DFT results

Cu3AlNi2O6 (C2/m) was studied in PBEsol+DMFT (remark: doubtful: differences from other cells or methods may come from unequal k-meshes, smearings or other settings), where its computed band-gap energy equals 0.00 eV.

W2O3 (P63/mmc) was studied in HSE06+D3(BJ), where its computed band-gap energy equals 0.00 eV.

HfSnS4 (P3m1) (-0.75% biaxial strain in the (0001) plane) was studied in GW (G0W0 from HSE06), where its computed band-gap energy equals 2.32 eV.

Within HSE12s, TaNi5 (No. 65) is found to have a computed band-gap energy of 0.00 eV.

Mg3Hg2Se3Te2 (Cm) was studied in hybrid DFT (HSE06), where its computed band-gap energy equals 1.16 eV.

Within hybrid DFT (HSE06), CaSnSi2O7 (No. 5) is found to have a computed band-gap energy of 5.49 eV.

Sc2InN3 (No. 71) (biaxial ε_∥ = -0.8%, (010) plane) was studied in DFT (PBEsol), where its computed band-gap energy equals 1.07 eV.

Within LC-ωPBE, monoclinic zinc molybdate (+3% uniaxial strain parallel to [001]) is found to have a computed band-gap energy of 9.14 eV. In experiments on ZnMoO4 (P2/c), the optical gap is 3.17 eV (at an unstated temperature, by optical absorption, on a powder of microcrystals).

GaAl2N3 (No. 71) (2 GPa) was studied in hybrid DFT (HSE06), where its computed band-gap energy equals 4.19 eV. In experiments on GaAl2N3 (alloy, P63mc), the band gap is 4.87 eV (film, optical transmittance and reflectance).

Within hybrid DFT (HSE06), V4IrAu (P4/mmm) is found to have a computed band-gap energy of 0.00 eV.

beta-Si3N4 (P63/m) (+2.25% shear strain between [0001] and [11-20]) was studied in hybrid DFT (HSE06), where its computed band-gap energy equals 5.79 eV. As measured, unstrained Si3N4 (amorphous) has a band gap of 5.0 eV (approximate value).

BeZn3Te4 (No. 121) (biaxial ε_∥ = -1%, (001) plane) was studied in hybrid DFT (HSE06), where its computed band-gap energy equals 2.73 eV.